BiLaO2Se [P21/m, No. 11] (uniaxially strained by +3% along [001], zero transverse strain) was studied in DFT-r2SCAN, where its mean distance to the nearest neighbour equals 2.498 Å, its shortest distance from La to its first shell of neighbours equals 2.422 Å and its longest distance from La to its first shell of neighbours equals 2.452 Å. Within evGW0@r2SCAN, MoS2 [R3m] (on the lattice of MoSe2) is found to have a calculated band gap of 1.03 eV. rock-salt NaBr [Fm-3m] (at 1.5 GPa) was studied in HSE06@PBE, where its calculated smallest direct gap equals 5.525 eV. In the lab, NaBr (Fm-3m) at ambient pressure shows a band gap of 7.1 eV. Within DFT-r2SCAN, Hg2Cd3Te5 [I-4m2, No. 119] is found to have a density of 6.465 g/cm³, a mean distance to the nearest neighbour of 2.840 Å, a lattice constant a of 4.648 Å, a lattice constant c of 32.73 Å and a mean distance from the Hg site to its 4 nearest neighbours of 2.847 Å. MnFeZn4 [P4/mmm] was studied in DFT-PBEsol, where its volume equals 12.8 Å³/atom. Within DFT-r2SCAN, Al2B5N6P [R3m, No. 160] is found to have a formation energy of -0.84 eV/atom. ZnCd5Te2S2Se2 [Cm, No. 8] was studied in DFT-PBEsol, where its transverse speed of sound in a polycrystal equals 1.715 km/s and its elastic Debye temperature equals 189.9 K. Ga7P2As2Sb3 [R3m, No. 160] was studied in DFT-PBEsol, where its formation energy equals -0.20 eV/atom. Within r2SCAN+D3(BJ), AlIn3Se6 [Cm, No. 8] is found to have a lattice constant a of 6.876 Å, a lattice constant b of 3.922 Å, a lattice constant c of 19.30 Å, a density of 5.429 g/cm³, a mean distance to the nearest neighbour of 2.553 Å and a β of the conventional cell of 96.69 °. Within DFT (LDA), GeScSbSe [P3m1, No. 156] is found to have a calculated smallest direct gap of 0.712 eV. Al2NiCo2Mo [I4mm, No. 107] was studied in EAM (force field), where its bulk modulus equals 107 GPa. Within rVV10, PtBr3I [C2/m] (remark: doubtful: the gap is so narrow that the bands may be inverted) is found to have a mean electron effective mass of 0.49 m_e. Within DFT-r2SCAN, ZnMg5O6 [P-4m2, No. 115] (3 GPa) is found to have a change in volume of -2.635 %. Within DFT-HSE06, RuPdCaGe2 [I-4m2, No. 119] is found to have a volume of 18.1 Å³/atom. Within PBEsol+D3(BJ), CNH6F [R3m, No. 160] (+1.5% (0001) biaxial strain) is found to have a lowest optical phonon at the zone centre (negative if imaginary) of 144.0 cm⁻¹. Ag2RbK3Sb2 [Pm, No. 6] was studied in HISS, where its calculated band gap equals 1.79 eV. Within DFT-r2SCAN, InHg2AgSe4 [I-42m, No. 121] ((001) in-plane biaxial strain of -3%, no out-of-plane cell relaxation) is found to have a calculated band gap of 0.00 eV. Within DFT-PBEsol, NiMg2O3 [Immm, No. 71] is found to have a net magnetic moment of 0.00 μB/atom. Within DFT-PBEsol, KAgAcScSe4 [P2/m] is found to have a calculated band gap of 1.01 eV. Au2YMg [P4/mmm, No. 123] was studied in SCAN, where its density of states within about 0.4 eV of the Fermi level equals 0.441 states/eV per atom. Within PBEsol+DMFT, VSi [Pnma, No. 62] is found to have a calculated band gap of 0.00 eV. Within rVV10, Tl3Ca3SeS2Cl3 [Cm, No. 8] ([100] axis strained uniaxially by -1%) is found to have a lowest optical phonon at the zone centre (negative if imaginary) of 41.36 cm⁻¹. Within GW (G0W0 from HSE06), PdTlRbF3Br [Pm, No. 6] (+2% (001) biaxial strain) is found to have a calculated band gap of 4.93 eV. Within rVV10, SnGe3Se4 [P3m1, No. 156] is found to have a volume of 28.2 Å³/atom.